Pd6LiNa (space group C2/m), biaxially strained by +2% in the (001) plane by r²SCAN => d_max from Li to its first coordination shell 2.864 Å, (001) out-of-plane strain -2.528 %
Pd2Au3Ag (space group C2/m), +0.5% biaxial strain in the (001) plane by SevenNet-l3i5 (machine-learned potential) => E_strained − E_unstrained 0.424 meV/atom, mean in-plane stress σ_∥ (positive = tensile) 0.781 GPa
SiGe (space group Pmma), (010) biaxial strain, ε_∥ = -3%, ε_⊥ = 0 by AM05 (remark: without LO-TO splitting) => ω_max(Γ) 519 1/cm; vs observed: Si0.5Ge0.5 (diamond-type random alloy, Fd-3m): highest zone-centre phonon 490 cm⁻¹ (film, 300 K, Raman scattering)
AlCd3Ni3As (space group Pmm2) by r²SCAN+rVV10 => calculated band gap 0.00 eV
Sc2YN3 (space group C2/m), -1.5% uniaxial deformation along [010] by LDA => a 16.85 Å, lattice constant b 3.184 Å, c 5.618 Å, ρ 5.163 g/cc, mean NN distance 2.244 Å, min. Sc–1NN distance 2.221 Å
CdCl2 (space group R-3m), -0.75% uniaxial strain along [1-100] by LDA => frequency of the lowest Γ-point optical mode (negative values denote imaginary frequencies) 143.5 1/cm
SnGeSi2O8 (space group Pmmm) by GGA-PBEsol => m_h* (harmonic average over directions) 1.336 m_0
Na2O (disodium oxide) (space group Pnma), +3% uniaxial deformation along [100] by r²SCAN => E_strained − E_unstrained 3.139 meV/atom, uniaxial stress σ (positive in tension) 2.573 GPa